First-principles data

Formula  Symmetry  System  Method  Remark  Result  lab value
rhombohedral C₂N₃V₃W₂  R3m  -  r²SCAN  doubtful: the average over energy may be far from the value at the Fermi level itself, and can even change the other way  density of states within about 0.2 eV of the Fermi energy 0.595 states/eV per atom  -
tetragonal PtRhW₆  P4/mmm  +2% strain along [001], no Poisson relaxation  GGA-PBEsol  -  calculated energy gap 0.00 eV  -
α-TeO2  P41212  -  r²SCAN  -  50th-percentile optical transition energy 6.506 eV  -
monoclinic NiRu₃W₂  Cm  (100) biaxial strain, ε = +2.4%  GGA-PBEsol  -  density of states within about 0.2 eV of the Fermi energy 1.093 states/eV per atom; strain energy E_s 22.08 meV per atom; direction-averaged in-plane stress σ_ip (positive for tension) 10.46 GPa  -
triclinic Cl₆PdS₂  P1̄  -  N12  -  calculated direct band gap 1.419 eV  -
monoclinic HfPd₂Se₆  C2/m  lattice fixed to that of PtPd₂Se₆  r²SCAN+rVV10  -  mean distance to the closest neighbouring atom 2.542 Å; average distance from the Hf site to its 6 nearest neighbors 2.597 Å  -
cubic TeTi₃  Pm3̄n  uniaxially strained by +2% along [001]  MS-PBEl  -  density of states within about 0.2 eV of the Fermi energy 1.453 states/eV per atom; strain energy E_s 3.872 meV per atom; tension-positive uniaxial stress 3.547 GPa  -
rhombohedral Br₆Na₂Pd  R3̄  -  PBEsol+DMFT  -  largest lasting magnetic moment of any d shell in the paramagnetic regime 0.031 Bohr magnetons; largest instantaneous d-electron local moment 1.003 Bohr magnetons  -
tetragonal Pb₃Se₅Sn₂  I4/mmm  -  r²SCAN  -  formation enthalpy -0.57 eV per atom  -
tetragonal Ge₄HfPd₂Ti  P4mm  lattice fixed to that of HfTiNi₂Ge₄  MACE-MPA-0 (machine-learned potential)  -  elastic constant C44 85.46 GPa; ν_H 0.327; polycrystalline longitudinal sound velocity 5.415 km/s; isotropic aggregate V_S 2.743 km/s; Θ_D (elastic) 367.0 K  -
ilmenite LiNbO₃  -  -  GGA-PBEsol  -  formation enthalpy -2.65 eV per atom  LiNbO3 (rhombohedral, R3c): formation enthalpy = -1342 kJ/mol (powder, 298 K, oxide melt solution calorimetry with thermochemical cycle)
triclinic GaInSe₃TeZn  P1  ordered, space group P1, 50% unlike pairs  HSE  -  ΔE relative to the P1 ordered structure (100% unlike pairs) 11.88 meV per atom  -